Simulation summary

1. In1 N5 Sc3 Y1 (space group R3m): PET-OMat-S (machine-learned potential) shear modulus (Hill average) 113.3 GPa, Young's modulus (Hill average) 280.5 GPa, elastic constant C11 348.3 GPa, elastic constant C12 101.9 GPa, elastic constant C13 88.24 GPa, elastic constant C33 349.2 GPa
2. zinc-blende InP (space group F-43m): PBE+D3(BJ) calculated band gap 0.55 eV [experimental value: band gap 1.35 eV (cubic (-43m))]
3. strontium copper tungstate (space group Fm-3m): SCAN density of states within about 0.2 eV of the Fermi level 0.196 states/eV per atom, spin polarisation near the Fermi level -100 %, largest spin moment on one atom 0.682 μB [experimental value: Sr2CuWO6 (I4/m): ordered moment 0.57 μB (for Cu, at 3 K, by neutron diffraction, on a powder)]
4. Cd5S3SeTe (space group Imm2): PET-OMat-S+D3(BJ) (machine-learned potential) volume 27.6 Å³ per atom